Calculated properties

zinc-blende aluminum monophosphide (F-43m), (110) plane strained biaxially by +2.4%, remaining dimensions unchanged; DFT-PBE; calculated band gap 1.59 eV; vs experimental value: unstrained AlP (cubic, F-43m): band gap 2.42 eV
LaY2LuO6 (Pm), +4.5% shear strain between [001] and [010]; MACE-MPA-0+D3(BJ) (machine-learned potential); total energy per atom referenced to zero strain 4.509 meV/atom; shear stress σs 2.287 GPa
CdI2-type magnesium diiodide (P-3m1), +1% (0001) biaxial strain; hybrid DFT (HSE06); calculated minimum vertical band gap 4.619 eV
rhombohedral GeBi2Te4 (R-3m), (0001) plane strained biaxially by -3%, remaining dimensions unchanged; GFN1-xTB (tight binding) (remark: without LO-TO splitting); highest Γ-point phonon frequency 189 cm⁻¹; vs experimental value: unstrained GeBi2Te4 (R-3m): highest zone-centre phonon 159.8 cm⁻¹ (single crystal, 4 K, Raman scattering)
Ta3CN2 (Amm2), +1.5% uniaxial strain along [010]; DFT-PBEsol; V/N 11.5 Å³ per atom
orthorhombic ordered TiSi0.5Ge0.5 (Pmmm), -1.2% (100) biaxial strain; DFT (LDA); V/N 14.3 Å³ per atom
hexagonal trisodium antimonide; GLLB-SC; direction-averaged hole mass mh (harmonic mean) 0.451 m₀
orthorhombic PtSn4 (Ccce), -2.4% (001) biaxial strain; DFT (r2SCAN); maximum distance from Sn to its first-shell neighbors 2.999 Å; out-of-plane strain normal to (001) 1.664 %
In3Ag5O4 (C2/m); PET-OMat-S (machine-learned potential); V/N 20.0 Å³ per atom
tetragonal LaNiPS (P4/nmm); DFT-PBEsol; ρ_calc 5.976 g/cm^3; average nearest-neighbour interatomic distance 2.564 Å; unit cell dimension a 3.969 Å; lattice parameter c 9.195 Å; average distance from the Ni site to its 4 nearest neighbors 2.272 Å
trigonal ordered WS1.5Se0.5 (P3m1), pressure: 3 GPa; GFN1-xTB (tight binding); V/N 16.7 Å³ per atom
tetragonal Cd3SSeTe (I4mm); DFT-PBE; near-Fermi-level density of states (DOS, window half-width ≈ 0.2 eV) 0.148 states/eV per atom